First-principles data

| formula | space group | functional | average volume per atom [Å^3/atom] | experiment |
|---|---|---|---|---|
| Rh3TaGe | Pnma | DFT-r2SCAN | 14.5 | - |
| Mn3Ti2Si | R-3m | DFT-r2SCAN | 13.5 | - |
| Rb7Si2O10N | R3 | DFT-r2SCAN | 21.2 | - |
| Ga3Se4 | Pnma | r²SCAN+rVV10 | 25.5 | - |
| BiCoGaO6 | P6322 | r²SCAN+U+rVV10 | 10.7 | - |
| phi-Al10Mn3 | - | DFT-r2SCAN | 14.8 | - |
| YMg2O6P | Cmc2_1 | r²SCAN+rVV10 | 11.4 | - |
| NbLaO4 | P3_121 | DFT-r2SCAN | 19.3 | NbLaO4 (C2/c): volume = 13.95 Å³/atom (diffraction) |